{"compound": "CuOPU", "space_group": "P4/nmm, no. 129", "method": "PBEsol+U", "DOS near E_F (about ±0.4 eV) [states/eV per atom]": 0.076, "spin polarisation in the vicinity of the Fermi level [%]": 49.22, "maximum spin magnetic moment on a single atom [Bohr magnetons]": 1.692, "measured": "ordered moment 2.42 μB (for U, 2 K, neutron powder diffraction)"}
{"compound": "AlB2N3", "space_group": "Pm", "system": "neutral N vacancy (site 2 of 6), 48-atom cell, from the pure elements", "method": "PBEsol", "ΔE_f [eV]": 5.32}
{"compound": "hafnium zirconium nitride (HfZr2N)", "space_group": "Immm, no. 71", "system": "(010) face, 10.9 Å thick film", "method": "PBEsol", "work function φ [eV]": 3.51}
{"compound": "K2S4SbY", "space_group": "P2/m, no. 10", "system": "neutral Y_K defect (site 1 of 2), supercell of 32 atoms", "method": "LDA", "remark": "doubtful: the moment doesn't fit the electron count, so bands are partly filled on this k-mesh", "net magnetic moment of the simulation cell (spin only) [Bohr magnetons]": 0.578, "maximum spin magnetic moment on a single atom [Bohr magnetons]": 0.131}
{"compound": "Sr-Ca-Ir-Pd compound Sr2Ca6IrPd", "space_group": "Fm-3m, no. 225", "system": "neutral N_i defect, supercell of 40 atoms", "method": "HSE06", "DOS near E_F (about ±0.4 eV) [states/eV per atom]": 0.576}
{"compound": "CrMnFeGa", "space_group": "F-43m", "system": "neutral Cr vacancy, 32-atom cell", "method": "PBEsol", "remark": "doubtful", "DOS near E_F (about ±0.4 eV) [states/eV per atom]": 1.028, "spin polarisation in the vicinity of the Fermi level [%]": -43.92, "net magnetic moment of the simulation cell (spin only) [Bohr magnetons]": 5.961, "maximum spin magnetic moment on a single atom [Bohr magnetons]": 1.808}
{"compound": "yttrium silver zirconium sulfide (YAgZrS4)", "space_group": "Imma, no. 74", "method": "DD-PBE0", "calculated widest band gap in the vicinity of the Fermi level [eV]": 1.423, "calculated ε(lowest unoccupied) − ε(highest occupied) [eV]": 1.423}
{"compound": "(11-20)-oriented SbSc2Te surface", "space_group": "R3m, no. 160", "system": "8.1 Å thick film", "method": "LDA", "DOS near E_F (about ±0.2 eV) [states/eV per atom]": 0.740}
{"compound": "Sc-Cu-Zn-Al compound ScCu4ZnAl2", "space_group": "P4/mmm, no. 123", "system": "neutral Cu_Sc defect, relative to the pure elements, supercell of 32 atoms", "method": "r²SCAN", "ΔE_f [eV]": 1.34}
{"compound": "SrMg6Al2", "space_group": "P4/mmm", "system": "neutral N interstitial, 72-atom cell, from the pure elements", "method": "PET-MAD-S 1.6 (machine-learned potential)", "ΔE_f [eV]": -1.32}
{"compound": "Ag3PSe4", "space_group": "Pmn21, no. 31", "system": "Bi_Se defect (site 1 of 3), 1/16 substitution", "method": "PET-OMat-S (machine-learned potential)", "substitution energy E_sub [eV]": 1.11}
{"compound": "AsTe2", "space_group": "P-3m1, no. 164", "method": "PBEsol", "mean atomic volume [Å3/atom]": 27.0}